Simulation summary

| compound | space group | system | expt. | functional | remark | result |
|---|---|---|---|---|---|---|
| (001) rutile-type SiO₂ surface | - | 8.1 Å film | SiO2 (phase not stated): electron affinity = 0.9 eV | PW91 | - | electron affinity 4.43 eV |
| zinc aluminum sulfide Zn₃Al₂S₆ | R3 | Ga dopant on a Zn site, 1 in 9 | - | r2SCAN+rVV10 | - | theoretical widest gap near the Fermi level 2.269 eV; theoretical gap between filled and empty levels 0.223 eV |
| HfZrO4 | P21 | (100) surface, 5.0 Å film | - | SevenNet-l3i5+D3(BJ) (machine-learned potential) | - | surface energy 1.74 J/m² |
| calcium barium sulfide CaBaS₂ | R3̄m | (112̄0) facet, 6.3 Å film | - | DFT (PBEsol) | - | surface energy 0.83 J/m² |
| InGaSeTe | R3m | sheet, 1 layer | - | HSE06@PBE | doubtful | electron affinity 3.39 eV |
| SnGeO₄ | Cmmm | - | - | SevenNet-l3i5 (machine-learned potential) | - | bulk modulus 190 GPa |
| alpha-Si₃N₄ | - | Sb dopant on a Si site (site 2 of 2), 1 in 12 | undoped Si3N4 (P31c): optical gap = 5.6 eV (powder, diffuse reflectance edge) | HSE03 | - | theoretical widest gap near the Fermi level 1.957 eV; theoretical gap between filled and empty levels 1.007 eV; net spin moment of the cell 1 μB; largest spin moment on one atom 0.242 μB |
| ruthenium nickel silicide RuNiSi₄ | C2/m | (100) facet, 12.5 Å film | - | DFT (LDA) | - | work function 5.08 eV |
| Ga | Cmce | - | - | DFT (PBEsol) | - | density of states within about 0.2 eV of the Fermi level 0.219 states/eV per atom; mean Fermi velocity 7.952 10⁵ m/s |
| CSi3 | R3m | (11-20) surface, 9.9 Å film | - | DFT (PBEsol) | - | density of states within about 0.2 eV of the Fermi level 0.308 states/eV per atom |
| W₂S₃Se | Cm | 2D form, 1 layer | - | vdW-DF-cx | doubtful | electron affinity 4.02 eV |
| (110) B2 AgSc surface | Pm3̄m | 7.2 Å film | - | DFT (PBEsol) | - | surface energy 1.30 J/m² |